r2SCANh predicts that monoclinic TiPdO4 (space group P2/c, monoclinic) has a net magnetic moment μ of 0.00 Bohr magnetons per atom.

r²SCAN gives ZnScN (space group P63/mmc) (remark: the magnetic order is undecided) a net magnetic moment μ of 0.02 Bohr magnetons per atom.

r2SCAN+rVV10 gives Sr2ZnO2(SeO4) (space group Pca21) a net magnetic moment μ of 0.00 Bohr magnetons per atom.

r²SCAN predicts that cubic CrTa3 (space group Pm-3n, cubic) has a net magnetic moment μ of 0.00 Bohr magnetons per atom.

r²SCAN gives trigonal V2SnO6 (space group P321, trigonal) a net magnetic moment μ of 0.22 Bohr magnetons per atom.

r2SCAN+rVV10 predicts that tetragonal Ga2Te (space group I4_1/amd, tetragonal) has a net magnetic moment μ of 0.00 Bohr magnetons per atom.

r²SCAN gives Li10Rh2H7 (space group Pmm2) (remark: the magnetic order is undecided) a net magnetic moment μ of 0.00 Bohr magnetons per atom.

r²SCAN gives In2AlN2 (space group P21) a net magnetic moment μ of 0.00 Bohr magnetons per atom.

r²SCAN gives triclinic ZnY2GeO6 (space group P-1, triclinic) a net magnetic moment μ of 0.00 Bohr magnetons per atom.

r²SCAN gives Ti3Mn3Sn2 (space group Pn-3m) a net magnetic moment μ of 0.72 Bohr magnetons per atom.

r²SCAN gives tetragonal AlCuBaAs2 (space group I-4m2, tetragonal) a net magnetic moment μ of 0.00 Bohr magnetons per atom.

r²SCAN gives Ni2ZrGe (space group P63/mmc) (remark: the magnetic order is undecided) a net magnetic moment μ of 0.07 Bohr magnetons per atom.

r2SCAN+U gives trigonal OsCrSr2O6 (space group P-3m1, trigonal) a net magnetic moment μ of 0.00 Bohr magnetons per atom. Experiment gives OsCrSr2O6 (R-3) a saturation moment per atom of 0.022 μB (polycrystal, 4.5 K, vibrating-sample magnetometry up to 35 T).

r2SCAN+rVV10 gives monoclinic In3AsS6 (space group C2, monoclinic) a net magnetic moment μ of 0.00 Bohr magnetons per atom.

r²SCAN predicts that AuMoN (space group P-3m1) has a net magnetic moment μ of 0.00 Bohr magnetons per atom.

SCAN gives antifluorite Na2O a net magnetic moment μ of 0.00 Bohr magnetons per atom.

r2SCAN+rVV10 predicts that BeSnN2 (space group Pna21) has a net magnetic moment μ of 0.00 Bohr magnetons per atom.

r²SCAN predicts that triclinic SnAgF6 (space group P-1, triclinic) has a net magnetic moment μ of 0.00 Bohr magnetons per atom.

r²SCAN predicts that HfFeSi2 (space group Immm) (remark: the magnetic order is undecided) has a net magnetic moment μ of 0.00 Bohr magnetons per atom.

r²SCAN gives hexagonal Re3WC2 (space group P6_3/mmc, hexagonal) a net magnetic moment μ of 0.00 Bohr magnetons per atom.

r²SCAN gives hexagonal Mg3B6C8 (space group P6_3, hexagonal) a net magnetic moment μ of 0.00 Bohr magnetons per atom.

r²SCAN gives Mg3Ta2N4 (space group R-3m) (remark: the magnetic order is undecided) a net magnetic moment μ of 0.06 Bohr magnetons per atom.

r2SCAN+rVV10 gives triclinic MoH2F8 (space group P1, triclinic) a net magnetic moment μ of 0.00 Bohr magnetons per atom.

r²SCAN predicts that Mn2CuAl3 (space group C2/m) has a net magnetic moment μ of 0.00 Bohr magnetons per atom.

SCAN gives orthorhombic AlOCl (space group Pmmn, orthorhombic) a net magnetic moment μ of 0.00 Bohr magnetons per atom.

r²SCAN predicts that Sr3Al2As4 (space group C2/c) has a net magnetic moment μ of 0.00 Bohr magnetons per atom.

r2SCAN+rVV10 predicts that tetragonal Sc2Zn2S5 (space group I4/mmm, tetragonal) has a net magnetic moment μ of 0.00 Bohr magnetons per atom.

r²SCAN predicts that V3MnO (space group P4/mmm) has a net magnetic moment μ of 0.44 Bohr magnetons per atom.

r²SCAN gives tetragonal Fe3MnN4 (space group I-42m, tetragonal) (remark: the magnetic order is undecided) a net magnetic moment μ of 0.10 Bohr magnetons per atom.

r2SCANh predicts that tetragonal FeMnNiZnSm2Ba2O10 (space group P-4m2, tetragonal) (remark: 4f moments left out) has a net magnetic moment μ of 0.00 Bohr magnetons per atom.

r²SCAN gives monoclinic RuPdYO5 (space group P2/m, monoclinic) a net magnetic moment μ of 0.00 Bohr magnetons per atom.

r2SCAN+rVV10 gives monoclinic Re(NH3)2O(OH)2·2H2O (space group P2_1/c, monoclinic) a net magnetic moment μ of 0.00 Bohr magnetons per atom.